First-principles data

At the PBE level, PtCu3Al8 intermetallic [C222] (+1.5% equibiaxial strain in (001)) shows an average volume per atom of 15.6 Å³/atom.
Experiment gives RbAgO (I4/mmm) a volume of 23.74 Å³/atom (diffraction). According to PBE+D3(BJ), rubidium silver oxide (RbAgO) [I4/mmm] has an average volume per atom of 24.3 Å³/atom.